First-principles data

| formula | symmetry | system | method | remark | result | measured |
|---|---|---|---|---|---|---|
| SnSi3CGe3 | Cm | (010) surface, 3.8 Å film | PBEsol | - | avg. NN distance rNN 2.128 angstrom; z_max − z_min of the slab's atomic positions 3.540 angstrom; smallest interatomic separation 1.802 angstrom | - |
| TaNbSb2 | Imm2 | (010) surface, 5.6 Å film | PBEsol | - | avg. NN distance rNN 2.792 angstrom; z_max − z_min of the slab's atomic positions 4.796 angstrom; smallest interatomic separation 2.678 angstrom | - |
| CdZnTe2 | R3m | neutral Zn vacancy, 28-atom cell | PBE | doubtful | M_tot per cell 0.199 Bohr magnetons; highest spin moment of any atom 0.022 Bohr magnetons | - |
| Al3GaP4 | Pm | - | PET-MAD-S 1.6 (machine-learned potential) | - | volume 20.5 A^3/atom | - |
| BiSb3Se2Te4 | Cm | I substituting for Te (site 1 of 4), 1 in 12 | PET-OMAD-S (machine-learned potential) | doubtful: it includes the strain energy of another functional's geometry | substitutional energy -0.16 eV | - |
| SrPbHfTiO6 | Pmm2 | - | PBEsol+U | doubtful | conduction-band effective mass 0.84 m0 | - |
| InCr3O4Cl4 | Pmm2 | sheet, 1 layer | r²SCANh | doubtful | valence band maximum below the vacuum level 7.22 eV | - |
| ordered Mg0.8Cd0.2S(11-20) | R3m, #160 | 8.1 Å thick film | PBE | - | surface energy σ 0.51 J m⁻² | - |
| copper tin molybdenum sulfide (Cu2SnMoS6) | R3, #146 | neutral vacancy on the copper sublattice (3-fold site), 30-atom simulation cell, with respect to the elemental phases | PBE | - | defect formation energy 1.18 eV | - |
| Ti8C3N | C222 | - | PBE | doubtful: it includes the strain energy of another functional's geometry | formation energy referenced to the I41/amd phases of Ti2N and Ti2C -6.015 meV/atom | - |
| theta-TaN(11-20) | P-6m2, #187 | 10.2 Å thick film | r2SCAN | - | density of states within about 0.2 eV of the Fermi energy 0.401 states/eV per atom | - |
| Y2Si3N4O3 melilite(100) | - | 7.6 Å thick film | PBE0@PBE | - | valence band maximum below the vacuum level 5.61 eV | - |
| ZrNBr | - | P substituting for N in a sheet, 1 in 8 | HSE06@PBE | doubtful | valence band maximum below the vacuum level 6.51 eV | - |
| gallium aluminum nitride (Ga2AlN3) | Cmc2_1, #36 | neutral vacancy on the nitrogen sublattice (site 2 of 3), 24-atom simulation cell | WC | - | calculated width of the largest electronic gap close to EF 1.879 eV; calculated E_LUMO − E_HOMO 0.000 eV | Ga2AlN3 (alloy, P63mc): band gap 4.09 eV (film, photoluminescence peak) |
| TiPt8 intermetallic | I4/mmm, #139 | neutral vacancy on the platinum sublattice (next to 11 Pt and 1 Ti), 27-atom simulation cell | r2SCAN | - | density of states within about 0.4 eV of the Fermi energy 0.806 states/eV per atom | - |
| gallium telluride (GaTe) | - | 2D sheet | PET-OMat-S (machine-learned potential) | - | formation energy per atom -0.37 eV atom⁻¹ | - |
| Bi2Hg3S2Cl8 | C2/m, #12 | - | SevenNet-l3i5+D3(BJ) (machine-learned potential) | - | modulus of rigidity (Hill average) 9.71 GPa; isotropic Young's modulus in the Voigt–Reuss–Hill (VRH) scheme 26.42 GPa; isotropic Poisson ratio (VRH) 0.360 | - |
| RhCo intermetallic | R-3m, #166 | rhodium-site gold, 1 of 16 replaced | PBE | doubtful | M_tot per cell 37.95 Bohr magnetons | - |
| Si5C3 | P-43m | - | PBE | doubtful: it includes the strain energy of another functional's geometry | formation energy per atom 0.16 eV atom⁻¹ | - |
| ordered In0.5Al0.5N(11-20) | P3m1, #156 | 10.0 Å thick film | SevenNet-l3i5 (machine-learned potential) | - | surface energy σ 1.16 J m⁻² | - |
| GeSSe | P3m1, #156 | 2D sheet, 2 ML | PBEsol0 | doubtful: the step to a band edge, which was taken from another method's bands, may not hold here | electron affinity (EA) 5.73 eV | - |
| indium gallium nitride (In2GaN3) | P3m1, #156 | neutral vacancy on the gallium sublattice (site 2 of 2), 36-atom simulation cell, with respect to the elemental phases | PBEsol | - | defect formation energy 7.01 eV | - |
| Cs2PtC2 | P-3m1 | (11-20) surface, 8.6 Å film | LAK | - | calculated lowest direct band-gap energy E_dir 0.943 eV | - |
| Bi2InSbTe6 | Cm | neutral Te vacancy (site 1 of 6), 30-atom cell, from the pure elements | PBE+D3(BJ) | - | defect formation energy 1.53 eV | - |
| In3P2As | P-3m1, #164 | phosphorus-site selenium, 1 of 8 replaced | PBEsol | - | density of states within about 0.4 eV of the Fermi energy 0.405 states/eV per atom | - |
| AgCuAl6 intermetallic | P4/mmm, #123 | copper-site zinc, 1 of 4 replaced | LDA | - | substitutional energy 0.15 eV | - |
| lanthanum silver tantalum oxide (LaAgTa2O7) | I-4m2, #119 | - | PBEsol | doubtful | calculated width of the largest electronic gap close to EF 1.189 eV; calculated E_LUMO − E_HOMO 1.189 eV | - |
| FePtNi6 intermetallic | Fm-3m, #225 | platinum-site silver, 1 of 4 replaced | PBEsol | - | substitutional energy 1.34 eV | - |
| CdZn2S3 | I-4m2 | (100) surface, 7.9 Å film | PBE | - | avg. NN distance rNN 2.344 angstrom; z_max − z_min of the slab's atomic positions 6.353 angstrom; smallest interatomic separation 2.296 angstrom | - |
| w-BN | P63mc | - | LDA | - | formation energy per atom -1.58 eV atom⁻¹ | formation enthalpy -263.2 kJ/mol (powder, 298.15 K, fluorine bomb calorimetry) |
| Ag | Fm-3m | (001) surface, 8.1 Å film | PBE | - | density of states within about 0.2 eV of the Fermi energy 0.279 states/eV per atom | - |
| Ge2SiN4(010) | P2_1/m, #11 | 4.5 Å thick film | LDA | - | valence band maximum below the vacuum level 6.26 eV | - |